ordered CdSe$_{0.75}$S$_{0.25}$ (P$\bar{4}$3m); rev-vdW-DF2; wavenumber of the lowest-lying optical phonon at the Brillouin zone centre (negative if imaginary): 24.91 cm-1
Ru$_{2}$B$_{3}$ (P6$_{3}$/mmc); vdW-DF2; mean atomic volume: 10.1 A^3/atom; vs measured: volume 9.36 Å³/atom (diffraction)